First-principles data

Ta2Ca4O9 (P-3c1) by r²SCAN+rVV10 → phononic thermal conductivity κph parallel to the crystallographic a axis at 300 K from the BTE at the r2SCAN level 5.17 W/m·K, κL along b at 300 K (r2SCAN, phonon BTE) 5.17 W/m·K, phonon thermal conductivity along the c axis at 300 K from r2SCAN Boltzmann transport calculations 5.60 W/m·K, Λ50 at 300 K (phonon BTE, r2SCAN) 48.6 nm, isotopically pure average lattice thermal conductivity at 300 K (r2SCAN, BTE) 5.38 W/m·K, τ_4ph⁻¹/τ_tot⁻¹ for heat-carrying modes (r2SCAN-BTE, T = 300 K) 3.6 %
B20 RuGe (P213) by r²SCAN → density 10.02 g/cc, E_hull (compound itself excluded from the hull) 11 meV/atom
FeSi4P4 (P1) by HSE06 → computed smallest direct band-gap energy Eg,dir 2.10 eV [lab value: smallest direct gap = 1.29 eV (powder, diffuse reflectance)]
NiGeF6 (R-3) by r²SCAN+U → density 4.43 g/cc, E_hull (compound itself excluded from the hull) -92 meV/atom